First-principles data

Crystal, Space group, System, observed, Theory, Remark, Result
cubic CsTaF3 (cesium tantalum fluoride), "Pm-3m, #221", -, -, GAM, -, arithmetic mean of the Voigt and Reuss shear moduli 7.22 GPa; Young's modulus (Voigt–Reuss–Hill average) 20.92 GPa; elastic stiffness c11 98.62 GPa; elastic stiffness c12 51.77 GPa; elastic stiffness c44 2.35 GPa; Hill-averaged Poisson ratio 0.448
tetragonal ScZr2Al intermetallic, "I-4m2, #119", -, -, r2SCAN meta-GGA, -, density of states within about 0.2 eV of the Fermi energy 0.734 states/eV per atom; mean magnitude of the group velocity on the Fermi surface 2.440 10⁵ m/s; direction-averaged ω_p 2.284 eV; ab-plane unscreened plasma frequency 2.097 eV; c-axis unscreened plasma energy 2.618 eV; ρ × λ (directional average) 28.20 10⁻¹⁶ Ω m²
tetragonal ordered Ga0.2Al0.8P, "I-4, #82", "under biaxial strain of +1% in the (110) plane, other dimensions fixed", -, GGA-PBEsol, -, "frequency of the lowest Γ-point optical mode (negative values denote imaginary frequencies) 132.0 1/cm; orientationally averaged electronic relative permittivity ε_r,∞ 8.784; n_avg (long-wavelength limit, mean over directions) 2.964"
rhombohedral ScZnAlO4 (scandium zinc aluminum oxide), "R3m, #160", -, -, MACE-MPA-0 (machine-learned potential), -, elastic stiffness c44 58.71 GPa; Hill-averaged Poisson ratio 0.327; polycrystalline P-wave velocity 7.805 km s⁻¹; v_t (polycrystal) 3.961 km s⁻¹; Debye temperature from elastic constants 591.8 K
tetragonal BeCdGe2Bi4, "I-4, #82", same cell size and shape as BeCdSn2Bi4, -, DFT-LDA, -, calculated band-gap energy 0.00 eV
tetragonal YAuNiGe2 (yttrium gold nickel germanide), "I-4m2, #119", -, -, PET-OMat-S (machine-learned potential), -, formation energy per atom -0.54 eV per atom
triclinic Na2AsPS4, "P1, #1", -, -, GGA-PBEsol, -, electron effective mass 0.58 mₑ
tetragonal Rh5Cd intermetallic, "P4/mmm, #123", uniaxial strain ε = -1.2% along [110], -, HSE06 hybrid DFT, -, mean atomic volume 14.3 A^3/atom
trigonal BeZn5Te6 (beryllium zinc telluride), "P3m1, #156", -, -, r2SCANh, -, calculated band-gap energy 2.57 eV
trigonal silicon phosphide, "P-3m1, #164", +2% isotropic strain within the (0001) plane, unstrained SiP (Cmc21): band gap 1.71 eV, revM06, -, calculated band-gap energy 2.07 eV
cubic Mg2HgGe (magnesium mercury germanide), "Fm-3m, #225", -, -, GGA-PBEsol, -, B_0 61 GPa
Hg4SSe2Te, Amm2, -, -, PET-OMAD-S (machine-learned potential), without LO-TO splitting, ω_max(Γ) 232 1/cm